DFT results

Calculations on monoclinic Sr2AuGaS4 (C2/c) (spin-unpolarized) with DFT (r2SCAN) yield a formation energy of -1.50 eV atom⁻¹.

Calculations on monoclinic FeHfNS2 (C2/m) with r²SCAN+rVV10 yield a cell volume per atom of 16.7 Å³ per atom.

Calculations on SrZnAl2S5 (C2/m) with DFT (r2SCAN) yield a cell volume per atom of 24.0 Å³ per atom.

With r²SCAN+rVV10, we obtain for orthorhombic LiCaSi2 (Pnma) a bulk elastic modulus of 51 GPa.

Calculations on monoclinic Rb12GaGe4NbS18 (Cm) (start: r²SCAN) with derived from DFT (r²SCAN) yield an Eg (r2SCAN starting point of G0W0) of 0.80 eV.

Calculations on orthorhombic Tc2ZnSi3 (Amm2) with DFT (r2SCAN) yield a formation energy of -0.45 eV atom⁻¹.

Calculations on monoclinic CsScS2 (C2/c) with hybrid DFT (HSE06) yield a cell volume per atom of 37.4 Å³ per atom.

Calculations on the (10-11) surface of HgAs2O6 (P-31m) with r²SCAN+rVV10 yield a surface energy σ of 0.98 J/m².

Calculations on cubic LiCo2Al (Fm-3m) with a learned potential, on a structure that the potential relaxed and DFT didn't yield a mean atomic volume of the structure optimised with a machine-learned potential and not with DFT of 11.34 Å³ per atom, an E_f (MLIP energy and geometry, not DFT-relaxed) of -0.081 eV atom⁻¹ and a MLIP energy above competing phases (MLIP-relaxed structure, no DFT relaxation) of 218 meV/atom.

With r²SCAN+rVV10, we obtain for monoclinic MnAlO3(OH) (Pm) a cell volume per atom of 7.9 Å³ per atom.

With DFT (r2SCAN), we obtain for ScFe6Ga6 (Immm) a cell volume per atom of 13.8 Å³ per atom. When ScFe6Ga6 (Immm) is measured, the volume is 13.99 Å³/atom (diffraction).

With r²SCAN+rVV10, we obtain for trigonal silver fulminate (AgCNO) (R-3) a formation energy of 0.37 eV atom⁻¹.

Calculations on TlVF3 (P63mc) with hybrid DFT (HSE06) yield a theoretical direct band gap of 2.89 eV.

With DFT (r2SCAN), we obtain for hexagonal MnCo3Ni3B3 (P6_3mc) a net magnetization of 0.80 μ_B/atom.

Calculations on orthorhombic SrMoN2 (Pna2_1) with DFT (r2SCAN) yield a bulk elastic modulus of 99 GPa.

Calculations on rhombohedral Mg3InN3 (R-3m) with DFT (r2SCAN) yield a cell volume per atom of 12.9 Å³ per atom.

With r²SCAN+rVV10, we obtain for Hg2OS (P-1) a formation energy of -0.53 eV atom⁻¹.

With DFT (r2SCAN), we obtain for orthorhombic SiB2O5 (Cmc2_1) a cell volume per atom of 8.3 Å³ per atom.

With DFT (r2SCAN), we obtain for triclinic FrWCl7 (P-1) a cell volume per atom of 34.2 Å³ per atom.

With DFT (r2SCAN), we obtain for the (1 0 0) surface plane of tetragonal KIn3 (I-4m2) a surface energy σ of 0.37 J/m².

With r²SCAN+rVV10, we obtain for monoclinic Zr2As2Te (P2_1/m) a theoretical density of 6.65 g/cc, a ΔE vs. competing phases of 44 meV/atom, a cohesive energy of the solid of 5.24 eV atom⁻¹ and an electronic density of states at the Fermi level N(EF) of 0.29 per eV per atom.

With r²SCAN+rVV10, we obtain for Ta2S5 (Pm) a net magnetization of 0.00 μ_B/atom.

With r²SCAN+D4, we obtain for triclinic W26S53 (P1) a theoretical density of 7.13 g/cc and a ΔE vs. competing phases of 30 meV/atom.

Calculations on trigonal Mg3Sc2N4 (P-3m1) with DFT (r2SCAN) yield a formation energy of -1.21 eV atom⁻¹.

Calculations on tetragonal ZrSn2O4 (I4/mmm) (scheme: MBD-FI, parts: layers) with HSE06+MBD-FI (on r²SCAN+rVV10's structures) yield an exfoliation energy at the HSE06+MBD-FI level of 40.1 meV/Å^2.

With hybrid DFT (HSE06), we obtain for Ag2CdO4 (I41/a) a theoretical direct band gap of 2.16 eV and a theoretical electronic band gap Eg with SOC included of 2.15 eV.

With DFT (r2SCAN), we obtain for Al2Mo3N6 (P63/mcm) a theoretical density of 6.66 g/cc and a cohesive energy of the solid of 5.77 eV atom⁻¹.

With DFT (r2SCAN), we obtain for tetragonal VCo4 (I4/m) a largest site-resolved magnetic moment of 1.78 μB, a magnetic polarization J of 1.19 T and a Fermi-level spin polarization magnitude of 40 %.

With DFT (r2SCAN), we obtain for BaSrGa2Se5 (C2/c) a theoretical band gap of 1.88 eV.

With HSE06 fit to orders, we obtain for tetragonal CrTeI (I4_1md) (transition: Curie) a mean-field Curie temperature from HSE06 energy mapping of 506 K, a Curie–Weiss temperature ΘCW from a spin-model fit to HSE06 energies of magnetic orders of 506 K, a HSE06 spin-wave bandwidth from exchange constants fitted to magnetic orderings of 153 meV and a spin-wave stiffness constant from a fit to HSE06 energies of magnetic configurations of 84 meV Å².

Calculations on ponomarevite (K4Cu4OCl10) with r²SCAN+U yield an energy of the lowest non-altermagnetic order relative to the lowest altermagnetic order of -0.1 meV per magnetic atom.

With r²SCAN+rVV10, we obtain for tetragonal Fr6Te2S (I4/mmm) a bulk elastic modulus of 13 GPa.